DFT (LDA) predicts that kyawthuite (BiSbO4) has an electronic permittivity of 5.57. In experiments on CaF2 (Fm-3m), the electronic permittivity is 2.04. RPBE predicts that α-CaF2 has an electronic permittivity of 2.21. In the lab, YAlO3 (Pnma) shows an electronic permittivity of 3.7 (orthorhombic distorted perovskite (Pbnm), single crystal, along c, 300 K, spectroscopic ellipsometry). HSEsol gives YAlO3 (Pnma, No. 62) an electronic permittivity of 3.73. In experiments on ZrO2 (P42/nmc), the electronic permittivity is 4.9 (tetragonal, orientation average). DFT-PBEsol predicts that ZrO2 (P4_2/nmc, No. 137) has an electronic permittivity of 5.59. In experiments on CuGaS2 (I-42d), the electronic permittivity is 6.15 (chalcopyrite). DFT-HSE06 gives chalcopyrite CuGaS2 (I-42d) (on the r2SCAN structure) (remark: on the structure from r²SCAN) an electronic permittivity of 6.47. Experiment gives Cr2O3 (R-3c) an electronic permittivity of 6.5 (square of refractive index). DFT-PBEsol gives alpha-Cr2O3 (lattice parameters and atomic positions from r2SCAN+U) (remark: on the structure from r²SCAN+U) an electronic permittivity of 10.6. BLYP predicts that CaSi2B2O8 (Pnma) has an electronic permittivity of 2.76. r2SCAN0 predicts that BaTi5O11 (P21/c) has an electronic permittivity of 4.62. DFT-r2SCAN predicts that Ba3ZnSb2O9 (P63/mmc) has an electronic permittivity of 3.96. In the lab, SnO2 (P42/mnm) shows an electronic permittivity of 3.92 (rutile, low temperature). revPBE+D3 predicts that rutile SnO2 (P42/mnm) has an electronic permittivity of 4.68. r2SCAN0 gives baghdadite (Ca3ZrSi2O9) an electronic permittivity of 2.89. B3LYP predicts that Ba2TiGe2O8 (Cmm2, No. 35) has an electronic permittivity of 3.08. HSE06+D3 predicts that ErFeO3 orthoferrite has an electronic permittivity of 4.96. DFT-HSE06 gives dolomite CaMg(CO3)2 (R-3, No. 148) an electronic permittivity of 2.57. Experiment gives C (Fd-3m) an electronic permittivity of 5.7 (diamond). r2SCAN+D3 predicts that C (Fd-3m, No. 227) has an electronic permittivity of 5.77. DFT-PBEsol gives NaBa4Sb3O12 (Im-3m, No. 229) an electronic permittivity of 4.42. DFT-r2SCAN predicts that 1:2 ordered perovskite Ba3MgTa2O9 has an electronic permittivity of 4.23. revPBE+D3 gives ordered Ba0.6Sr0.4TiO3 (C2/m, No. 12) an electronic permittivity of 6.47. revPBE+D3 gives Ag2Mo2O7 (P-1, No. 2) an electronic permittivity of 5.87. When Ga2O3 (C2/m) is measured, the electronic permittivity is 3.53 (β). r2SCAN with independent particles and G0W0's gap predicts that beta-Ga2O3 (C2/m) (on the r2SCAN structure) has an electronic permittivity of 3.32. As measured, NaF (Fm-3m) has an electronic permittivity of 1.74 (rocksalt, long-wavelength electronic). r2SCANh predicts that villiaumite (NaF) has an electronic permittivity of 1.79. Experimentally, CuAlO2 (R-3m) has an electronic permittivity of 5.1 (single crystal, in the basal plane, fit to refractive-index dispersion from interference fringes). HSE06+D3 gives delafossite CuAlO2 (R-3m, No. 166) an electronic permittivity of 4.62. r2SCANh gives chalcostibite CuSbS2 (Pnma, No. 62) an electronic permittivity of 10.2. DFT-PBEsol predicts that Na3AlF6 (P2_1/c, No. 14) has an electronic permittivity of 1.91.